compound	symmetry	case	theory	remark	result	experiment
L10 FePt(110) surface	#123	5.7 Å film	PBE	doubtful: it includes the strain energy of another functional's geometry	surface formation energy 2.11 J/m²	-
hexagonal Na3Sb	#194	-	WC	doubtful: it includes the strain energy of another functional's geometry	formation energy per atom -0.44 eV per atom	formation enthalpy = -200 kJ/mol, or -0.53 eV/atom (298 K, thermochemical tables)
MoPI	P63mc	sheet, 3 layers	r²SCAN	doubtful	work function Φ 5.35 eV	-
ordered Si0.5Ge0.5(11-20) surface	#156	8.0 Å film, hydrogen-capped	PBE	-	IP 4.63 eV	-